1. silver gold mercury oxide AgAuHgO₄ in P1̄: hybrid DFT (HSE06) calculated Eg 1.80 eV
2. In₂Te₅(II), isolated sheet, 1 layer: vdW-DF-cx (remark: doubtful: it includes the strain energy of another functional's geometry) formation enthalpy -0.06 eV atom⁻¹
3. Zn₃Cd₂S₄Se in P1: DFT (PBEsol) enthalpy of mixing ΔH_mix from the I4̄ end members Cd₅S₄Se and Zn₅S₄Se 6.349 meV per atom, hole effective mass (harmonic mean over directions) 0.298 m0
4. rubidium mercury oxide Rb₂HgO₂ in I4/mmm: DFT (PBEsol) mean atomic volume 23.9 Å³/atom [experimental value: volume 24.20 Å³/atom (diffraction)]
5. Ti10ON in P-1: hybrid DFT (HSE06) (remark: doubtful: it includes the strain energy of another functional's geometry) enthalpy of mixing ΔH_mix from the C2/c end members Ti₅O and Ti₅N -3.647 meV per atom
6. zirconium gallium silicide Zr₄GaSi in I422: DFT (PBEsol) DOS near EF (about ±0.4 eV) 0.834 states/eV per atom, Hill-averaged shear modulus GH 78.01 GPa, Hill-averaged Young's modulus 193.5 GPa, second-order elastic constant C11 197.8 GPa, second-order elastic constant C12 84.31 GPa, second-order elastic constant C13 82.30 GPa
7. scandium cobalt boride Sc₂Co₆B in Fm3̄m: r2SCAN+rVV10 DOS near EF (about ±0.4 eV) 0.955 states/eV per atom
8. NpO₂F₂ in R3̄m, isolated sheet, 2 layers: hybrid DFT (HSE06) E_vac − E_VBM 9.62 eV
9. cobalt zirconium silicide Co₂ZrSi₂ in I4/mmm: DFT (LDA) DOS near EF (about ±0.4 eV) 0.602 states/eV per atom
10. CaPd₄Bi₂ intermetallic in P4₂/mnm, (100) surface, 8.0 Å film: DFT (r2SCAN) calculated Eg 0.00 eV
11. Au₂Cu₃ intermetallic in R3̄m, (0001) surface, 3.6 Å film: hybrid DFT (HSE06) calculated Eg 0.00 eV
12. Sn₃PtS₃Se₅ in P3m1, indium substitutional on tin (InSn) (site 2 of 3), 1 in 9: hybrid DFT (HSE06) (remark: doubtful: it includes the strain energy of another functional's geometry) ΔE_sub 0.54 eV